MgO (Fm-3m, #225), uniaxial [111] strain of +0.5%; LC-ωPBE; calculated energy band gap 12.3 eV; vs lab value: unstrained MgO (rock-salt, Fm-3m): band gap 7.8 eV (approximate)
Ba2SF2 (P-3m1, #164); GLLB-SC; effective mass of electrons 0.73 mₑ
Ga2Ag3 (P-3m1, #164); PET-OMat-S (machine-learned potential) (remark: without LO-TO splitting); highest optical phonon frequency at Γ 176 cm^-1
SnSr6GeNF (F-43m, #216); SevenNet-0+D3(BJ) (machine-learned potential); heat of formation -1.2 eV per atom
Sr4N2Se (Cmcm, #63); DFT (PBEsol); volume 23 Å3/atom
epsilon-SnCu3 (Pmmn, #59), -3.6% biaxial strain parallel to (010); HISS; volume 14 Å3/atom; vs lab value: unstrained SnCu3 (Pmmn): volume 14.05 Å³/atom (diffraction)
Zr2HfSc (P4/mmm, #123); PET-OMat-S (machine-learned potential) (remark: without LO-TO splitting); highest optical phonon frequency at Γ 168 cm^-1
GaIr2Hf (I4/mmm, #139); DFT-LDA; volume 15 Å3/atom